GGA-PBE run on alpha-As2Te3 (C2/m) finished: E_form = -0.01 eV/atom [observed: formation enthalpy -38 kJ/mol, or -0.0788 eV/atom]
r²SCAN run on BaNi3V2O8(OH)2 (R-3m) finished: E_form = -2.05 eV/atom
r2SCAN+rVV10 run on beta-lead(II) oxide (Pbcm) finished: E_form = -1.27 eV/atom [observed: formation enthalpy -52.07 kcal/mol (yellow, I)]
HSE run on InLaTe₂ (I4₁md) finished: E_form = -1.30 eV/atom
HSE run on lithium borocarbide (LiBC) (F-43m) finished: E_form = 0.19 eV/atom
GGA-PBE run on MnLiF₃ (Pnna) finished: E_form = -2.55 eV/atom
r2SCAN+rVV10 run on ScMgCs₂Cl₆ (P-6m2) finished: E_form = -2.35 eV/atom
GGA-PBE run on CrBa₃S₅ (P6₃/mcm) finished: E_form = -1.56 eV/atom
GGA-PBE run on Li₅N₃H₄ (P1) finished: E_form = -0.47 eV/atom
r²SCAN run on InPt₃Mg₄Nd (Amm2) finished: E_form = -0.79 eV/atom
r²SCAN run on Mg3SiSe4I2 (Pnma) finished: E_form = -1.09 eV/atom
r²SCAN run on RuCs₂H₅ (Cm) finished: E_form = -0.24 eV/atom
r²SCAN run on CsRbS (P63/mmc) finished: E_form = -1.18 eV/atom
r²SCAN run on Al₄MoTi₄ (I4/mmm) finished: E_form = -0.32 eV/atom
r²SCAN run on Fe₂Ca₃O₆ (I4/mmm) finished: E_form = -2.54 eV/atom
r2SCAN+rVV10 run on InKTe₂ (I4/mcm) finished: E_form = -0.88 eV/atom
GGA-PBE run on IrBaGe (P2₁3) finished: E_form = -0.56 eV/atom
GGA-PBE run on MnHgO₃ (R-3c) finished: E_form = -0.96 eV/atom
GGA-PBE run on lithium molybdate (Li₂MoO₄) (Fddd) finished: E_form = -2.18 eV/atom [observed: Li2MoO4 (R-3): formation enthalpy -1520 kJ/mol (298.15 K, National Bureau of Standards evaluation of thermochemical measurements)]
GGA-PBE run on BePO₂F₃ (I2₁2₁2₁) finished: E_form = -2.70 eV/atom
HSEsol run on BeMg₂P₂ (P2₁/c) finished: E_form = -0.60 eV/atom
GGA-PBE run on Ga₂SeS (R3m) finished: E_form = -0.62 eV/atom
r2SCAN+rVV10 run on BiNaSe₂ (R-3m) finished: E_form = -0.86 eV/atom
GGA-PBE run on Sn₇Cu₂Ca₆ (C2/m) finished: E_form = -0.55 eV/atom
GGA-PBE run on CoSO₄·H₂O (C2/c) finished: E_form = -1.11 eV/atom [observed: formation enthalpy -1199 kJ/mol for CoH2SO5, or -1.381 eV/atom (298.15 K, compiled experimental value)]
r²SCAN run on Cs₂TeF₆ (R3m) finished: E_form = -2.60 eV/atom
r²SCAN run on TcReSr₂O₆ (P2₁/c) finished: E_form = -2.38 eV/atom
HSE run on ZrLi₂Se₂S (Immm) finished: E_form = -1.53 eV/atom
r2SCAN+U run on CrCa₂SbO₆ (P2₁/m) finished: E_form = -2.61 eV/atom
r²SCAN run on Pb₆PdGdLi (R3m) finished: E_form = -0.16 eV/atom
r²SCAN run on Th₂LaO₄N (R3m) finished: E_form = -3.52 eV/atom
GGA-PBE run on CrLiF₄ (P2/c) finished: E_form = -2.75 eV/atom